Calculations on NaLiWO4 in I-4 with evGW0@r2SCAN yield a calculated smallest direct gap of 7.995 eV.

With GGA-PBEsol, we obtain for orthorhombic Cd$_{8}$SSe$_{2}$Te$_{5}$ in Pmm2 an energy of formation of -0.44 eV per atom.

With r2SCAN+D3(BJ), we obtain for monoclinic C$_{14}$H$_{12}$F$_{4}$At$_{2}$N$_{2}$ in P2$_{1}$/c (remark: doubtful: two programs disagree under rVV10) a mean electron mass of 2.91 electron masses.

With WC, we obtain for tetragonal InMnPt$_{6}$ in P4/mmm (under +3.6% shear between [110] and [001]) a density of states within about 0.2 eV of the Fermi level of 0.789 states/eV per atom, a spin polarisation near the Fermi level of 14.16 % and a largest spin moment on one atom of 3.598 μB.

Calculations on Sc5In3 in Cmmm with r²SCAN (remark: doubtful: it relaxed to a cell whose proportions differ from the given one's by over 8%; without LO-TO splitting) yield a top optical phonon of 237 cm⁻¹.

Calculations on tetragonal Rh$_{2}$ScTe$_{2}$Yb in P-4m2 (biaxial ε$_{∥}$ = -0.5%, (001) plane) with HSE (remark: 4f levels left out) yield a calculated band gap of 0.00 eV.

With GGA-PBEsol, we obtain for cubic MoS$_{3}$Sr in Pm-3m (P = 3 GPa) a density of states within about 0.2 eV of the Fermi level of 0.481 states/eV per atom.

Calculations on corundum-type V2O3 in R-3c (+3% uniaxial strain along [11-20]) with TM yield a density of states within about 0.2 eV of the Fermi level of 0.545 states/eV per atom, a spin polarisation near the Fermi level of 96.45 % and a largest spin moment on one atom of 1.862 μB. Experimentally, unstrained V2O3 (R-3c) has an ordered moment of 1.2 μB (for V).

With MACE-MPA-0 (machine-learned potential), we obtain for rhombohedral FePd in R-3m a volume of 14.1 Å³ per atom.

Calculations on monoclinic Bi$_{2}$O$_{6}$Ru in C2/m with mTASK yield a density of states within about 0.4 eV of the Fermi level of 0.238 states/eV per atom.

With GGA-PBEsol, we obtain for V2MoO8 in C2 a volume of 12.7 Å³ per atom. Experimentally, V2MoO8 (Cmm2) has a volume of 13.18 Å³/atom (diffraction).

With GGA-PBEsol, we obtain for cubic Cu$_{4}$NbPt in F-43m (biaxial ε$_{∥}$ = +1.2%, (001) plane) a volume of 12.9 Å³ per atom.